| crystal | symmetry | case | method | remark | result | experiment |
|---|---|---|---|---|---|---|
| tin sesquioxide (Sn₂O₃) | C2/m | under biaxial strain of +1% in the (001) plane | DFT-LDA | - | average volume per atom 14.9 Å³ per atom | - |
| Ti₃Cu₂Zn | P4/mmm | - | DFT (PBEsol) | - | aggregate shear-wave velocity VS 2.509 km/s; elastic Debye temperature θD 346.4 K | - |
| GeV₂C₂Sn | P3m1 | - | DFT (PBEsol) | - | average volume per atom 15.3 Å³ per atom | - |
| NaAgFeBr₄ | P2/m | - | DFT (PBEsol) | - | E_f -0.77 eV per atom | - |
| La₃LuSe₄F₄ | Imm2 | - | DFT (PBEsol) | doubtful | directional harmonic mean hole mass ⟨1/mh*⟩⁻¹ 0.456 m0 | - |
| La₂Rh | P3̄m1 | - | HSE06 hybrid DFT | - | E_f -0.67 eV per atom | - |
| wurtzite gallium arsenide | P6₃mc | - | DFT (PBEsol) | - | c33 154.7 GPa; c44 34.70 GPa; νH 0.245; Vickers hardness (empirical model) 6.460 GPa; longitudinal acoustic velocity (polycrystalline average) 4.888 km/s; aggregate shear-wave velocity VS 2.842 km/s | GaAs (F-43m): Poisson's ratio 0.24, Knoop hardness 7.35 GPa (Knoop microindentation), longitudinal speed of sound 5.24 km/s, transverse speed of sound 3.35 km/s (single crystal, 300 K, piezoelectrically active shear mode) |
| SrTiSi₂O₇ | Cmcm | +0.75% strain applied along the [001] axis | SevenNet-l3i5 (machine-learned potential) | - | average volume per atom 13.0 Å³ per atom | - |
| La4S2TeSeH4 | C2/m | +2.4% biaxial strain in the (001) plane, other dimensions held | HSE06 hybrid DFT | - | computed direct band gap 2.911 eV | - |
| ordered W₀.₅Mo₀.₅Rh₃ | P6̄m2 | - | DFT (PBEsol) | - | E_f -0.29 eV per atom | - |
| Co3PtMn4 | Im-3m | - | r2SCAN meta-GGA | - | average volume per atom 12.5 Å³ per atom | - |
| Y₃PSe₂ | P3̄m1 | - | r2SCAN meta-GGA | - | mass per unit volume 5.346 g/cm^3; mean NN distance 2.829 Å; a-axis length 4.043 Å; c-axis lattice parameter 10.00 Å; average nearest-neighbor distance at the 6-coordinate Se site 2.914 Å | - |
| InFeCl₆ | P1̄ | - | r2SCAN+rVV10 | doubtful | directional harmonic mean hole mass ⟨1/mh*⟩⁻¹ 1.392 m0 | - |
| MgY₂Ag | P4/mmm | - | MACE-MPA-0 (machine-learned potential) | - | min. optical phonon freq. at Γ (imag. as negative) 85.62 cm⁻¹ | - |
| orthorhombic tin monosulfide | Pnma | - | r2SCAN meta-GGA | - | computed direct band gap 1.504 eV | smallest direct gap 1.5 eV (orthorhombic alpha) |
| Ta₃Mo₃Pt₂ | R32 | - | HSE06 hybrid DFT | - | N(E) within ~0.2 eV of EF 0.750 states/eV per atom | - |
| In3GaAlAs5 | R3m | on the lattice of In3GaAlP5 | GW (G0W0 from r2SCAN) | - | computed electronic band gap 1.22 eV | - |
| Ga3BN2P2 | P-4m2 | - | HSE06 hybrid DFT | doubtful | directional harmonic mean hole mass ⟨1/mh*⟩⁻¹ 0.313 m0 | - |
| HfTiNbSn | P4mm | - | PET-OMat-S (machine-learned potential) | - | E_f -0.26 eV per atom | - |
| TaMo2W3 | P4/mmm | - | MACE-MPA-0 (machine-learned potential) | - | E_f -0.07 eV per atom | - |
| NaIn₂Br₃ | Immm | - | r2SCAN meta-GGA | - | mass per unit volume 4.136 g/cm^3; mean NN distance 3.085 Å; a-axis length 4.329 Å; length of lattice vector b 6.398 Å; c-axis lattice parameter 14.27 Å; average nearest-neighbor distance at the 6-coordinate Br site 3.219 Å | - |
| Ti₂MoAl₂ | C2/m | - | HSE06 hybrid DFT | - | N(E) within ~0.2 eV of EF 0.465 states/eV per atom; Hill-averaged shear modulus GH 80.25 GPa; E_Hill 202.2 GPa; νH 0.260; longitudinal acoustic velocity (polycrystalline average) 6.929 km/s; aggregate shear-wave velocity VS 3.945 km/s | - |
| iridium monoboride (IrB) | Pnma | - | DFT (PBEsol) | - | electron-phonon coupling strength λ 0.150; electron MFP at 300 K 29.62 nm | - |
| InGaBi₂S₂ | Cm | - | rVV10 | - | highest Γ-point phonon frequency of the simulation cell 260.7 cm⁻¹; mixing energy relative to InBiS and GaBiS in the C2/m structure 4.083 meV/atom | - |